jacobsite (Fe₂MnO₄), using the r2SCAN+U-optimized structure; B3LYP; theoretical minimum direct band gap 1.59 eV
PbCl2-type BaBr₂; r2SCANh; E_f -2.60 eV per atom; vs experiment: formation enthalpy = -755 kJ/mol (298 K)
delafossite AlCuO₂ in #166; PBEsol; cell volume per atom 9.9 Å^3/atom; vs experiment: volume = 10.04 Å³/atom (diffraction)
Pb4FeSb6S14 in P21/c; PBE+U (remark: it relaxed far from the starting structure); shear modulus of a randomly oriented polycrystal 11.0 GPa; tensile modulus (isotropic) 28.6 GPa; isotropic Poisson's ratio 0.300; second-order elastic constant C11 44.6 GPa; second-order elastic constant C12 15.3 GPa; second-order elastic constant C13 21.7 GPa
Re₂C in #194; B3LYP; bulk elastic modulus 404 GPa; vs experiment: bulk modulus = 375 GPa (single crystal, single-crystal XRD under compression)
orthorhombic GeS in #62; HSE06+D3 (remark: D3 may have made this false); theoretical minimum direct band gap 1.77 eV; vs experiment: smallest direct gap = 1.59 eV (single crystal, 295 K, photoreflectance)
alpha-WCl₆; PET-OMATPES (a learned potential that was trained on r2SCAN), at its own relaxed structure and not DFT's; E_f -1.05 eV per atom; vs experiment: formation enthalpy = -603.2 kJ/mol
langasite-type TaGa₃Ca₃Si₂O₁₄; revPBE+D3; lattice parameter a 8.132 Å; c lattice constant 5.003 Å; vs experiment: a = 8.112, c = 4.986 Å (diffraction)
monoclinic NiNaO₂; revPBE+D3; spin moment per Ni atom 0.71 μB; vs experiment: ordered moment = 1 μB (monoclinic Jahn-Teller distorted layered structure, powder, for Ni, neutron diffraction)
portlandite CaO₂H₂; r2SCAN+rVV10; lattice parameter a 3.568 Å; c lattice constant 4.762 Å; vs experiment: a = 3.589, c = 4.911 Å (diffraction)
PbLi₂GeS₄ in #121, at the r2SCAN geometry; TASK; theoretical bandgap 3.36 eV; vs experiment: band gap = 2.41 eV (tetragonal)
Cr₂ZnO₄ in #227; revPBE; second-order elastic constant C33 238 GPa; second-order elastic constant C44 74.8 GPa; second-order elastic constant C66 74.8 GPa
Ti2InC in P63/mmc; MS2; second-order elastic constant C33 269 GPa; second-order elastic constant C44 95.0 GPa; second-order elastic constant C66 119 GPa
Zn3P2S8 in P-4n2; SCAN; E_f -0.57 eV per atom
cubic Y2O3 in Ia-3; revTPSS; sound velocity, longitudinal 6.70 km s⁻¹; transverse sound velocity vt 3.54 km s⁻¹; Debye characteristic temperature 477 K; vs experiment: longitudinal speed of sound = 6.876 km/s (polycrystal, 99.99% dense, ultrasonic pulse-echo), transverse speed of sound = 3.712 km/s (polycrystal, 99.7% dense, ultrasonic), Debye temperature = 487.1 K (cubic, polycrystal, 298 K, from elastic constants, resonance)
full-Heusler TiRu₂Si; LDA; cell volume per atom 12.8 Å^3/atom
Ni₂YB₂C in #139; r²SCAN; second-order elastic constant C33 284 GPa; second-order elastic constant C44 67.7 GPa; second-order elastic constant C66 140 GPa; vs experiment: C33 = 256.1 GPa (77 K, ultrasonic phase method), C44 = 67 GPa (300 K, time of flight), C66 = 142 GPa (300 K, ultrasound)
YPtSb in F-43m; PBE0; theoretical bandgap 1.47 eV; vs experiment: band gap = 0.16 eV (high-temperature resistivity)
ThO₂ in #225; r2SCAN+rVV10, corrected for spin-orbit coupling; E_f -4.25 eV per atom; vs experiment: formation enthalpy = -1226.4 kJ/mol (fluorite, 298 K, combustion calorimetry)
Rb(H2SeO3)(HSeO3) in P212121; PBEsol; E_f -1.13 eV per atom
HgIn2S4 in Fd-3m, on the r2SCAN structure; DD-RSH-CAM with spin-orbit coupling; theoretical minimum direct band gap 1.90 eV; vs experiment: smallest direct gap = 1.75 eV (optical reflection)
defect chalcopyrite In₂HgTe₄ in #82, geometry from r2SCAN plus rVV10 nonlocal correlation; LC-ωPBE; theoretical bandgap 5.46 eV; vs experiment: band gap = 0.86 eV (defect chalcopyrite, 298 K, structure assignment uncertain)
SbSBr in #62; PBE; lattice parameter a 8.576 Å; unit cell dimension b 3.990 Å; c lattice constant 10.885 Å; vs experiment: a = 8.178, b = 3.934, c = 9.7 Å (diffraction, on the paper's own axes)
Pb₂V₂O₁₁Se₂ in #2, at the r2SCAN geometry; HISS; theoretical bandgap 4.16 eV; vs experiment: Pb2V2O11Se2 (triclinic): band gap = 2.39 eV
orthoferrite FeTmO₃; PBE+U; cell volume per atom 11.3 Å^3/atom; vs experiment: volume = 11.10 Å³/atom (diffraction)
Au₃Y in #59; rev-vdW-DF2; lattice parameter a 5.013 Å; unit cell dimension b 6.155 Å; c lattice constant 5.119 Å
D022 Al₃Ti in #139; vdW-DF2; cell volume per atom 16.3 Å^3/atom
cubic Laves phase Ir₂Gd; r²SCAN; spin moment per Gd atom 7.11 μB
c-Zr3N4 in I-43d; vdW-DF-cx; lattice parameter a 6.722 Å; vs experiment: a = 6.74 Å (cubic (c-Zr3N4))
rhombohedral Bi2Te3 in R-3m; optB88-vdW; bulk elastic modulus 27 GPa; vs experiment: bulk modulus = 28.1 GPa (powder, equation-of-state fit below 3.2 GPa)
3C-SiC; rev-vdW-DF2; Γ-point TO mode frequency 779 cm⁻¹; vs experiment: zone-centre TO phonon = 796 cm⁻¹ (3C, bulk value)
MnSO₄ in #63; r2SCANh (remark: in its own antiferromagnetic order); net magnetization 0.00 μB per atom